Within AM05, MgO2 (space group Pa-3) (+1.5% uniaxial strain along [001]) is found to have an E_strained − E_unstrained of 1.239 meV/atom and a uniaxial stress (tension positive) of 3.095 GPa.
tetragonal Mg₂GeSiP₄ (space group I-4) was studied in r2SCAN+D3(BJ)-ATM, where its direction-averaged hole mass m_h (harmonic mean) equals 0.361 m_0 and its highest zone-center phonon frequency of the computed cell equals 476.9 cm⁻¹.
tetragonal Ir₂Pt (space group I4/mmm) was studied in HSE06, where its ΔH_f equals 0.05 eV atom⁻¹.
rhombohedral Mg₂Cu₃S₄Te (space group R3m) (-3% [0001] uniaxial strain) was studied in rVV10, where its density of electronic states g(E) within roughly 0.2 eV on either side of the Fermi level equals 0.724 states/eV per atom.
Within PBEsol, rhombohedral Cd₃ZnSe₄ (space group R3m) (constrained to the Cd₃ZnS₄ lattice) (remark: without LO-TO splitting) is found to have a highest-frequency Γ mode without LO–TO splitting of 263 cm⁻¹.
Within HISS, BaSrGa2Sn2 (space group P4mm) (on the lattice of BaSrGa2Al2) is found to have a computed electronic band gap of 0.00 eV.
Within optB88-vdW, Ti2TaSn (space group Cmcm) is found to have an average volume per atom of 18.0 Å³ per atom.
tetragonal CoGa₂Se₄ (space group I-42m) (-0.75% (001) biaxial strain) was studied in HSE06, where its highest zone-center phonon frequency of the computed cell equals 298.8 cm⁻¹, its maximum site-projected spin moment equals 2.584 μ_B, its E_strained − E_unstrained equals 0.660 meV/atom and its mean in-plane stress (negative in compression) equals -0.614 GPa.
Within HSE06, rhombohedral ScGaN₂ (space group R3m) is found to have a computed electronic band gap of 3.32 eV.
orthorhombic LaYRu₂Co₂B₄ (space group C222) (uniaxial [100] strain of +1.5%, laterally clamped) was studied in LDA, where its density of electronic states g(E) within roughly 0.2 eV on either side of the Fermi level equals 0.261 states/eV per atom.
Within optB86b-vdW, trigonal AuGeAs (space group P3m1) is found to have a density of electronic states g(E) within roughly 0.2 eV on either side of the Fermi level of 0.463 states/eV per atom and a mean Fermi velocity ⟨v_F⟩ of 9.714 10⁵ m/s.
tetragonal HfZr₃Ni₂ (space group P4mm) was studied in r2SCAN, where its average volume per atom equals 18.3 Å³ per atom.
Within PET-OMAD-S (machine-learned potential), tetragonal PbSnSe₂ (space group P4/mmm) (-1.6% (001) biaxial strain) (remark: without LO-TO splitting) is found to have a highest-frequency Γ mode without LO–TO splitting of 99 cm⁻¹.
monoclinic LaPbS₂Cl (space group P2₁/m) was studied in r2SCAN, where its average volume per atom equals 34.3 Å³ per atom.
α-quartz germanium oxide (+1.5% (0001) biaxial strain) was studied in HSE06 (remark: without LO-TO splitting), where its highest-frequency Γ mode without LO–TO splitting equals 974 cm⁻¹. In experiments on unstrained GeO2 (P3121), the highest zone-centre phonon is 960 cm⁻¹ (Raman).
Within TASK, LiScSe2 (space group P-3m1) is found to have a direction-averaged hole mass m_h (harmonic mean) of 0.422 m_0.
Within HSE06, MnHfH6 (space group R-3m) is found to have a lowest zone-center optical phonon frequency (negative if imaginary) of -419.4 cm⁻¹.
rhombohedral PbHg₂ZnS₄ (space group R3m) was studied in r2SCAN, where its ΔH_f equals -0.43 eV atom⁻¹.
Mg3ZnSe4 (space group Cm) was studied in MACE-MPA-0 (machine-learned potential), where its bulk modulus B_0 equals 48 GPa.
Within HISS+SOC, monoclinic In₃GaSeS₃ (space group Pm) is found to have a v_t (polycrystal) of 1.879 km s⁻¹ and a Debye temperature from elastic constants of 210.3 K.
CaCo2Si2 (space group I4/mmm) (+1.2% biaxial strain in the (001) plane) was studied in r2SCAN, where its strain perpendicular to the (001) plane equals -0.891 %.
orthorhombic V₆Mo₃TiCr₂ (space group Immm) was studied in PBEsol, where its bulk modulus B_0 equals 219 GPa.
Within HSE06, rhombohedral Mg₄S₂SeTe (space group R3m) is found to have an effective mass of electrons of 0.24 m_0.
triclinic Mg₂ScWSO₅ (space group P1) was studied in r2SCAN, where its mean S–neighbor distance (4 nearest neighbors) equals 2.485 Å.
Within PET-OMat-S (machine-learned potential), orthorhombic TiNbGaAl (space group Pmmm) (+2% (100) biaxial strain) (remark: without LO-TO splitting) is found to have a highest-frequency Γ mode without LO–TO splitting of 315 cm⁻¹.
BaZnGe (space group Cmcm) was studied in LDA, where its density of electronic states g(E) within roughly 0.4 eV on either side of the Fermi level equals 0.364 states/eV per atom.
Within PBEsol, hexagonal Mg₆InSn (space group P-6m2) is found to have a ΔH_f of -0.12 eV atom⁻¹.
rhombohedral SrGeF (space group R-3m) was studied in PBEsol, where its average volume per atom equals 20.4 Å³ per atom.
Within MACE-MPA-0 (machine-learned potential), ZrNbVW (space group F-43m) is found to have a lowest zone-center optical phonon frequency (negative if imaginary) of 128.4 cm⁻¹.
rhombohedral sodium lanthanum sulfide (NaLaS₂) (space group R-3m) was studied in r2SCAN, where its static dielectric constant κ equals 13.8.
Within r2SCAN+SOC, HfZrTi2Ta4Ge4 (space group Amm2) (at 4 GPa) is found to have an average volume per atom of 17.4 Å³ per atom.
Within PBEsol, monoclinic PbZn₂HgSe₂Te₂ (space group Cm) is found to have a mean bond length between the Hg site and its 3 nearest neighbours of 2.583 Å.